DFT results

HfTi2N3 (P-3m1) was studied in GGA-PBEsol, where its unit-cell edge length a equals 3.054 Å and its c equals 14.88 Å.
In experiments on NiWO4 (P2/c), a = 4.599, b = 5.661, c = 4.907 Å (powder, on the paper's own axes). NiWO4 (P2/c) was studied in LDA, where its unit-cell edge length a equals 4.454 Å, its unit-cell edge length b equals 5.554 Å, its crystal density equals 8.505 g cm⁻³ and its angle β between the conventional lattice vectors a and c equals 90.28 degrees.
TaWSe2Te2 (P3m1) was studied in r2SCAN+D3(BJ), where its unit-cell edge length a equals 3.491 Å and its c equals 13.54 Å.
Within GGA-PBEsol, a gallium-for-antimony substitution (next to 6 Sb) in BiSb3 (R3m) (1 in every 21 substituted) is found to have a unit-cell edge length a of 4.322 Å, a c of 22.77 Å, an average distance from the dopant site to its 6 nearest neighbors of 2.972 Å and a relative variation of the volume per atom of -1.406 %.
TiTaAgAl3 (Amm2) was studied in GGA-PBE, where its unit-cell edge length a equals 4.156 Å, its unit-cell edge length b equals 3.987 Å, its c equals 11.99 Å, its crystal density equals 6.983 g cm⁻³, its avg. NN distance rNN equals 2.756 Å and its shortest interatomic distance d_min equals 2.733 Å.
A thin (100)-oriented layer of NbAl3 (around 8 Å in thickness) was studied in GGA-PBEsol, where its unit-cell edge length a equals 3.826 Å, its unit-cell edge length b equals 8.572 Å, its avg. NN distance rNN equals 2.683 Å and its separation of the outermost nuclei along the surface normal equals 5.754 Å.
Ti2Pt2GeSi (R3m) was studied in GGA-PBEsol, where its unit-cell edge length a equals 4.155 Å and its c equals 20.38 Å.
Within r²SCAN, TiSi (Cmmm) is found to have a unit-cell edge length a of 3.636 Å, a unit-cell edge length b of 4.179 Å and a c of 3.798 Å.
A chlorine-for-tellurium substitution (next to 3 Ge and 3 Sb) in a sheet of GeSb2SeTe3 (1 in every 12 substituted) was studied in GGA-PBEsol, where its unit-cell edge length a equals 4.133 Å, its separation of the outermost nuclei along the surface normal equals 10.65 Å, its average distance from the dopant site to its 6 nearest neighbors equals 3.089 Å and its relative change in area per atom equals -0.312 %.
Experimentally, Hf (P63/mmc) has a = 3.2, c = 5.06 Å (hexagonal) and a density of 13.3 g/cm³ (hcp (A3 type), 293 K, X-ray density). α-Hf was studied in r²SCAN, where its unit-cell edge length a equals 3.195 Å, its c equals 5.031 Å, its crystal density equals 13.33 g cm⁻³, its avg. NN distance rNN equals 3.119 Å and its shortest interatomic distance d_min equals 3.119 Å.
Within r²SCAN, a magnesium-for-chromium substitution in NaCrSe2 (R-3m) (14.3% Mg doping) is found to have a unit-cell edge length a of 3.756 Å, a c of 20.54 Å, an average distance from the dopant site to its 6 nearest neighbors of 2.699 Å and a relative variation of the volume per atom of 0.964 %.
Within LDA, RbC8 (P6/mmm) is found to have a unit-cell edge length a of 4.923 Å, a c of 5.435 Å, a crystal density of 2.643 g cm⁻³, an avg. NN distance rNN of 1.604 Å and a shortest interatomic distance d_min of 1.421 Å.
MnCoNi6 (P4/mmm) was studied in GGA-PBEsol, where its unit-cell edge length a equals 3.486 Å, its c equals 7.005 Å, its crystal density equals 9.089 g cm⁻³, its avg. NN distance rNN equals 2.448 Å and its mean nearest-neighbour (NN) distance of cobalt for a coordination number of 12 equals 2.450 Å.
Within GGA-PBE, Ge substituting for Sb in zinc-blende GaSb (F-43m) (1 in 16) is found to have a unit-cell edge length a of 6.187 Å, an average distance from the dopant site to its 4 nearest neighbors of 2.497 Å and a relative variation of the volume per atom of -1.506 %.
Ga2AlN3 (Cmc21) was studied in GGA-PBEsol, where its unit-cell edge length a equals 3.158 Å, its unit-cell edge length b equals 16.40 Å and its c equals 5.127 Å.
Within r²SCAN, a gallium-for-indium substitution in TaInSe2 (P-6m2) (11.1% Ga doping) is found to have a unit-cell edge length a of 3.436 Å, a c of 9.317 Å, an average distance from the dopant site to its 8 nearest neighbors of 3.286 Å and a relative variation of the volume per atom of -0.434 %.
Within PBE+D3(BJ), InGaSeTe (P3m1) is found to have a unit-cell edge length a of 4.054 Å and a c of 33.42 Å.
Within GGA-PBEsol, a magnesium-for-indium substitution in 3R-AgInO2 (14.3% Mg doping) is found to have a unit-cell edge length a of 3.249 Å, a c of 18.69 Å, an average distance from the dopant site to its 6 nearest neighbors of 2.115 Å and a relative variation of the volume per atom of -2.513 %.
ReSnS2Te2 (Imm2) was studied in GGA-PBEsol, where its unit-cell edge length a equals 6.843 Å, its unit-cell edge length b equals 8.483 Å and its c equals 11.27 Å.
A gallium-for-silicon substitution (site 7 of 13) in ordered Ge0.1875Si0.8125 (Pm) (7.69% Ga doping) was studied in GGA-PBE, where its unit-cell edge length a equals 6.811 Å, its unit-cell edge length b equals 3.908 Å, its c equals 13.04 Å and its relative variation of the volume per atom equals 1.383 %.
Ga2Al3P2As3 (Imm2) was studied in GGA-PBE, where its unit-cell edge length a equals 3.992 Å, its unit-cell edge length b equals 19.95 Å, its c equals 5.643 Å, its crystal density equals 3.748 g cm⁻³, its avg. NN distance rNN equals 2.420 Å and its shortest interatomic distance d_min equals 2.395 Å.
L10 CoNi was studied in GGA-PBEsol, where its unit-cell edge length a equals 2.422 Å and its c equals 3.536 Å.
In experiments on Cs2AgInCl6 (Fm-3m), a = 10.469 Å (213 K, diffraction). Within GGA-PBEsol, Cs2AgInCl6 double perovskite (Fm-3m) is found to have a unit-cell edge length a of 10.38 Å.
Within GGA-PBEsol, BeVMn (Ama2) is found to have a unit-cell edge length a of 7.273 Å, a unit-cell edge length b of 7.679 Å, a c of 4.472 Å, a crystal density of 6.111 g cm⁻³, an avg. NN distance rNN of 2.307 Å and a shortest interatomic distance d_min of 2.182 Å.